We ran LAK on MoGeNi in I4mm (remark: doubtful: it includes the strain energy of another functional's geometry) and found that its E_form is 0.15 eV atom⁻¹.
When Ba3In2O6 in I4/mmm (ε_[001] = -2.4%, uniaxial) is calculated with PBE, the theoretical E_gap is 0.86 eV. Experimentally, unstrained Ba3In2O6 (tetragonal, I4/mmm) has a band gap of 2.8 eV (powder).
We ran PBEsol on Cu2ZnO4 in I41/amd (-1.5% biaxial strain in the (100) plane, other dimensions held) and found that its average nearest-neighbour interatomic distance is 1.849 Å, its d_min(Cu–first shell) is 1.831 Å and its longest center-to-vertex distance in the Cu coordination polyhedron is 1.834 Å.
We ran PBEsol on hexagonal close-packed aluminum and found that its elastic constant C13 is 56.23 GPa, its elastic constant C33 is 114.2 GPa, its elastic constant C44 is 11.38 GPa, its VRH Poisson's ratio is 0.378, its polycrystalline longitudinal sound velocity is 6.266 km s⁻¹ and its transverse acoustic velocity vT in polycrystalline form is 2.773 km s⁻¹. Experimentally, Al (Fm-3m) has a transverse speed of sound of 3.13 km/s (at 5 MHz). Experimentally, Al (fcc, Fm-3m) has a Poisson's ratio of 0.33. Experimentally, Al (phase not stated) has a longitudinal speed of sound of 6.42 km/s (rolled, isotropic).
We ran PBEsol on Mg3PAs in Cmme (ε_[001] = -1.2%, uniaxial) and found that its E(ε) − E(0) is 0.885 meV atom⁻¹ and its uniaxial stress σ (positive in tension) is -1.046 GPa.
When cubic perovskite potassium niobate is calculated with GW (G0W0 from PBEsol), the theoretical E_gap is 2.60 eV.
When InBN2 in Cm (+3% [010] uniaxial strain, lateral dimensions fixed) is calculated with r²SCAN, the theoretical smallest direct gap is 0.661 eV.
When cubic antiperovskite Ca3PbO is calculated with r²SCAN, the lowest Γ-point phonon frequency excluding acoustic modes (imaginary reported as negative) is 98.23 1/cm.
When ScInGe in F-43m is calculated with PET-MAD-S 1.6 (machine-learned potential), the atomic volume is 24.3 Å^3/atom.
When Hf3NiSi4 in Pm is calculated with MACE-MPA-0 (machine-learned potential) (remark: without LO-TO splitting), the highest-frequency Γ mode without LO–TO splitting is 404 1/cm.
When Cu2PbZrSe4 in Pm is calculated with PBEsol, the crystal density is 6.975 g/cm3, the average nearest-neighbour interatomic distance is 2.485 Å, the a is 6.259 Å, the b is 3.942 Å, the unit cell dimension c is 7.158 Å and the cell angle beta (conventional cell) is 91.97 deg.
When ScAlO3 in R32 (-1% uniaxial strain along [0001]) is calculated with PBEsol, the theoretical smallest direct gap is 4.380 eV.
We ran PBE on In4GaSb5 in R3m and found that its E_form is -0.12 eV atom⁻¹.
We ran PBE+D3(BJ) on W2Mo2SeTe7 in Pm ((001) biaxial strain, ε = -1%) and found that its atomic volume is 24.0 Å^3/atom.
When KNbS3 in R3m (+1.5% [0001] uniaxial strain, lateral dimensions fixed) is calculated with PBE, the average nearest-neighbour interatomic distance is 2.513 Å, the d_min(S–first shell) is 2.276 Å and the longest center-to-vertex distance in the S coordination polyhedron is 2.276 Å.
We ran PBEsol on rock-salt NaCl in Fm-3m (+1.5% uniaxial strain along [111]) and found that its E(ε) − E(0) is 0.321 meV atom⁻¹ and its uniaxial stress σ (positive in tension) is 0.483 GPa.